{"formula": "divanadium pentoxide", "sg": "Fdd2", "experimental value": "V2O5 (Pmmn): volume = 12.91 Å³/atom (diffraction)", "xc": "r2SCAN+rVV10", "volume [Å³/atom]": 16.0}
{"formula": "AlAu6Si", "sg": "Fm-3m", "xc": "r2SCAN", "total magnetic moment per atom [μB/atom]": 0.00}
{"formula": "MgPNS2", "sg": "I41cd", "xc": "PET-MAD, harmonic, on a structure that the potential relaxed and DFT didn't", "lowest Γ-point optical phonon frequency from a machine-learned potential (negative if imaginary) [1/cm]": 63, "highest zone-centre mode wavenumber from an ML force field neglecting LO/TO splitting [1/cm]": 1133, "MLIP-predicted frequency of the softest cell-doubling mode (negative for an unstable mode) [1/cm]": 43, "largest imaginary phonon frequency from a machine-learning potential (given as negative, 0 if none) [1/cm]": 0, "phonon ω_max (MLIP) [1/cm]": 1156, "mean phonon frequency ⟨ω⟩ (MLIP) [1/cm]": 367}
{"formula": "zirconium dicarbonate", "sg": "Pa-3", "xc": "r2SCAN+rVV10", "calculated direct gap E_g^dir [eV]": 4.19}
{"formula": "YHf3N3", "sg": "P6/mmm", "xc": "r2SCAN", "ΔE_f [eV/atom]": -1.42}
{"formula": "PtPdCo6", "sg": "Fm-3m", "case": "double counting: fixed, bands: r2scan, kelvin: 600", "xc": "r2SCAN+DMFT at 600 K with a fixed double counting", "magnetic-ion share of the DMFT DOS at the gap edge where that share is smaller (0 if gapless or if a wide band sets the gap) [%]": 0.00}
{"formula": "VOF", "sg": "P21/c", "xc": "r2SCAN+U", "shear modulus of elasticity [GPa]": 67, "modulus of elasticity in tension [GPa]": 176}
{"formula": "MnAgSbO4F2", "sg": "P21/c", "xc": "r2SCAN+U+rVV10", "density [g cm⁻³]": 6.25, "formation energy with respect to competing phases [meV per atom]": 10}